{"formula": "spinel cadmium selenochromite", "xc": "vdW-DF-cx", "volume [Å³ per atom]": 22.1, "observed": "volume 22.07 Å³/atom (diffraction)"}
{"formula": "portlandite (hydrated lime)", "xc": "rVV10", "formation energy [eV per atom]": -2.01, "observed": "formation enthalpy -235.5 kcal/mol (CdI2 type, 298 K)"}
{"formula": "Zn2MoO4(TeO3)", "sg": "P21", "xc": "B3LYP", "calculated band gap [eV]": 5.17}
{"formula": "double perovskite Ba₂CoO₆W", "xc": "RPBE", "electronic permittivity": 6.61}
{"formula": "chromium(III) oxide chloride (CrOCl)", "sg": "No. 59", "xc": "HSEsol", "volume [Å³ per atom]": 16.5}
{"formula": "gamma-cuprous bromide", "sg": "No. 216", "xc": "rev-vdW-DF2", "elastic constant C33 [GPa]": 55.0, "elastic constant C44 [GPa]": 15.7, "elastic constant C66 [GPa]": 15.7, "observed": "C44 14.7 GPa"}
{"formula": "GeTe₄Zr", "sg": "No. 36", "case": "using the r2SCAN-rVV10 relaxed structure", "xc": "HLE17", "calculated least direct gap [eV]": 0.70}
{"formula": "Cr2GaC", "sg": "P63/mmc", "xc": "r²SCAN", "spin moment of Cr [μB]": 1.85}
{"formula": "monoclinic indium orthotantalate", "xc": "vdW-DF-cx", "formation energy [eV per atom]": -2.45}
{"formula": "monoclinic gallium sesquisulfide", "xc": "r²SCANh", "highest phonon at Γ with LO-TO splitting [cm⁻¹]": 441, "observed": "Ga2S3 (γ, F-43m): zone-centre LO phonon 10.8 THz, or 360 cm⁻¹ (298 K, infrared reflectivity)"}
{"formula": "wurtzite-derived zinc silicon nitride", "xc": "OFR2", "formation energy [eV per atom]": -0.88}
{"formula": "ZB gallium(III) arsenide", "xc": "HSEsol", "remark": "without LO-TO splitting", "highest zone-center phonon [cm⁻¹]": 275, "observed": "highest zone-centre phonon 269.1 cm⁻¹ (polycrystal, 295 K, micro-Raman)"}
{"formula": "zinc blende indium(III) arsenide", "sg": "No. 216", "xc": "B3LYP", "isotropic shear modulus [GPa]": 28.8, "isotropic Young's modulus [GPa]": 72.2, "isotropic Poisson's ratio": 0.254, "elastic constant C11 [GPa]": 74.9, "elastic constant C12 [GPa]": 35.8, "elastic constant C13 [GPa]": 35.8, "observed": "shear modulus 30.5 GPa (isotropic average), Young's modulus 74 GPa, Poisson's ratio 0.282 (isotropic average of measured elastic constants), C11 83.4 GPa (zincblende), C12 45.29 GPa (300 K)"}
{"formula": "rock-salt YSb", "sg": "Fm-3m", "xc": "r²SCAN+rVV10", "cohesive energy [eV per atom]": 4.97, "observed": "cohesive energy 911 kJ/mol (heats of formation)"}
{"formula": "Au₂Lu", "sg": "No. 139", "xc": "rev-vdW-DF2", "volume [Å³ per atom]": 19.8}
{"formula": "dinickel phosphide (Ni₂P)", "sg": "No. 189", "xc": "optB88-vdW", "lattice constant a [Å]": 5.891, "lattice constant c [Å]": 3.383, "observed": "a = 5.864 Å (Ni2P type, 298 K, powder XRD)"}
{"formula": "NiNb2O6", "sg": "Pbcn", "xc": "r²SCANh", "lattice constant a [Å]": 14.033, "lattice constant b [Å]": 5.678, "lattice constant c [Å]": 5.004, "observed": "a = 14.032, b = 5.687, c = 5.033 Å (diffraction, on the paper's own axes)"}
{"formula": "B₂HfO₅", "sg": "No. 14", "xc": "BEEF-vdW", "isotropic shear modulus [GPa]": 134, "isotropic Young's modulus [GPa]": 334, "isotropic Poisson's ratio": 0.245, "elastic constant C11 [GPa]": 386, "elastic constant C12 [GPa]": 131, "elastic constant C13 [GPa]": 98.1}
{"formula": "YAH (yttrium monoaluminate)", "case": "geometry optimized with r2SCAN", "xc": "HLE17", "calculated least direct gap [eV]": 5.19}
{"formula": "Mg7Si4O14(OH)2", "sg": "C2", "xc": "r²SCAN", "bulk modulus [GPa]": 146, "observed": "Mg1.75SiH0.5O4 (alloy, hydrous wadsleyite, Imma): bulk modulus 153 GPa (single crystal, 298 K, K0' fixed at 4, X-ray diffraction)"}
{"formula": "CdCsSe₃Sm", "sg": "No. 63", "xc": "rev-vdW-DF2", "volume [Å³ per atom]": 31.9, "observed": "volume 31.66 Å³/atom (153 K, diffraction)"}
{"formula": "bismuth telluride iodide (BiTeI)", "sg": "No. 156", "xc": "rVV10", "lattice constant a [Å]": 4.444, "lattice constant c [Å]": 6.907, "observed": "a = 4.339 Å"}
{"formula": "Rh₂Si", "sg": "No. 62", "xc": "rev-vdW-DF2", "volume [Å³ per atom]": 13.3}
{"formula": "Mn₄Nb₂O₉", "sg": "No. 165", "xc": "GGA-PBEsol", "electronic permittivity": 9.16}
{"formula": "BiO₁₂P₃Pb₃", "sg": "No. 9", "case": "geometry optimized with r2SCAN", "xc": "evGW0", "calculated least direct gap [eV]": 6.32}
{"formula": "CsGeI3", "sg": "R3m", "xc": "HSE", "volume [Å³ per atom]": 45.0, "observed": "volume 42.79 Å³/atom (293 K, diffraction)"}
{"formula": "rock salt lithium bromide", "xc": "PET-MAD, Reuss's bound at 300 K, on a structure that the potential relaxed and DFT didn't", "bulk modulus [GPa]": 24, "observed": "bulk modulus 23.8 GPa"}
{"formula": "CeSi", "sg": "Pnma", "xc": "HSE06+D3", "formation energy [eV per atom]": -0.94}
{"formula": "orthorhombic germanium(IV) sulfide", "sg": "No. 43", "xc": "optB86b-vdW", "formation energy [eV per atom]": -0.34, "observed": "GeS2 (phase not stated): formation enthalpy -125.4 kJ/mol (298 K)"}
{"formula": "VCo3", "sg": "P63/mmc", "xc": "optB86b-vdW", "formation energy [eV per atom]": -0.21}
{"formula": "AlB2-type zirconium boride", "xc": "DFT-LDA", "volume [Å³ per atom]": 9.9, "observed": "volume 10.18 Å³/atom (diffraction)"}
{"formula": "A15 IrNb₃", "xc": "BLYP", "magnetic moment [μB per atom]": 0.00}